Computed values

HSEsol gives HfCrCN (I4̄m2, No. 119) (1 + 1 superlattice) a computed band gap of 0.00 eV.
HSE06 gives Ag2AlGaO4 (P-3m1) (3 + 3 superlattice) a hole mass (harmonic mean over directions) of 0.982 m_e.
LDA predicts that FeMoTa₂ (P4/mmm, No. 123) has a formation energy of -0.18 eV/atom.
AM05 predicts that Ni₂Rh₄Sc₂BC (P4/mmm, No. 123) (1 + 1 superlattice) (remark: doubtful: it includes the strain energy of another functional's geometry) has a formation energy of -0.57 eV/atom.
PBEsol gives CdMgAt₄ (P222₁, No. 17) (4 + 4 superlattice) a volume of 43.0 Å³/atom.
rigid-ion Morse (force field) predicts that MgZnO2 (P3m1) (2 + 2 superlattice) has a shear modulus (Hill average) of 34.37 GPa, a Young's modulus (Hill average) of 94.97 GPa, a Poisson's ratio (Hill average) of 0.382, a longitudinal speed of sound in a polycrystal of 6.485 km/s, a transverse speed of sound in a polycrystal of 2.839 km/s and an elastic Debye temperature of 418.7 K.
r²SCAN gives ZrHfCrSe (Amm2) (1 + 1 superlattice) (remark: doubtful: a missing or small moment may come from starting with too little spin, or none) a formation energy of -0.30 eV/atom.
WC gives AuCuAgBr₄ (I4̄, No. 82) a formation energy of -0.26 eV/atom.
LDA (VWN) predicts that CsTmO2 (R-3m) has a density of states within about 0.4 eV of the Fermi level of 2.010 states/eV per atom, a spin polarisation near the Fermi level of -99.70 % and a largest spin moment on one atom of 1.768 μB.
r²SCAN predicts that Sr2AlInSn3 (C2/m) (2 + 2 superlattice) has a density of 5.492 g/cm³, a mean distance to the nearest neighbour of 3.097 Å, a lattice constant a of 12.07 Å, a lattice constant b of 4.562 Å, a lattice constant c of 15.54 Å and a β of the conventional cell of 107.8 °.
PBEsol gives Ni₂Co₂Ir (P4/n, No. 85) (2 + 2 superlattice) a density of 12.77 g/cm³, a mean distance to the nearest neighbour of 2.483 Å, a lattice constant a of 5.595 Å, a lattice constant c of 7.103 Å, a mean distance from Ni to its 12 nearest neighbours of 2.510 Å and a mean distance from Co to its 12 nearest neighbours of 2.499 Å.
PBEsol gives NiFeVHf (P4mm, No. 99) a density of states within about 0.4 eV of the Fermi level of 1.014 states/eV per atom.
PET-OMat-S (machine-learned potential) gives RhMn₃Ti₄ (P4/mmm, No. 123) a volume of 13.7 Å³/atom.
SevenNet-0 (machine-learned potential) predicts that Al₆N₃P₂As (Pm, No. 6) has a shear modulus (Hill average) of 37.89 GPa, a Young's modulus (Hill average) of 101.0 GPa, a Poisson's ratio (Hill average) of 0.332, a Vickers hardness (empirical estimate) of 5.722 GPa, a longitudinal speed of sound in a polycrystal of 6.957 km/s and a transverse speed of sound in a polycrystal of 3.489 km/s.
LDA predicts that Sn₂K₄Ge₂As₂SbP (Cm, No. 8) (1 + 1 superlattice) (remark: doubtful: it includes the strain energy of another functional's geometry) has a formation energy of -0.32 eV/atom.
PBEsol gives SnCaSrBaO (Pmm2, No. 25) (2 + 2 superlattice) a computed band gap of 0.00 eV.
HSE06 predicts that Cd₃Y (Fm3̄m, No. 225) has a volume of 23.0 Å³/atom. As measured, Cd3Y (Fm-3m) has a volume of 25.45 Å³/atom (diffraction).
SevenNet-0 (machine-learned potential) predicts that V₂TaZrGeSi (P4mm, No. 99) (1 + 1 superlattice) has a formation energy of -0.62 eV/atom.
PBEsol predicts that Ti₃Zr₃CN₂ (P31m, No. 157) (1 + 1 superlattice) (remark: doubtful) has a net magnetic moment of 0.06 μB/atom.
PBEsol predicts that Ru₂Al₂Cu (P2/c, No. 13) (2 + 2 superlattice) has a volume of 13.4 Å³/atom.
PET-MAD-S 1.6 (machine-learned potential) predicts that Ga₃BaSi (I4mm, No. 107) has a bulk modulus of 53 GPa.
r²SCAN predicts that PtPdTe₂ (P6̄m2, No. 187) (4 + 4 superlattice) has a formation energy of -0.28 eV/atom.
GW (G₀W₀@HSE06) gives cubic perovskite AlYO₃ (Pm3̄m, No. 221) an onset of strong absorption (10 per μm) of 6.965 eV, a reflectance at 589 nm of 10.23 %, a refractive index at 589 nm of 1.940, an extinction coefficient at 589 nm of 0.000, a refractive index at 193 nm of 2.382 and an extinction coefficient at 193 nm of 0.007. In experiments on AlYO3 (Pnma), the refractive index is 1.97 (mean index).
PBEsol gives Al₂Au₂Ni₂ZrHf (P3m1, No. 156) (3 + 3 superlattice) a volume of 16.1 Å³/atom.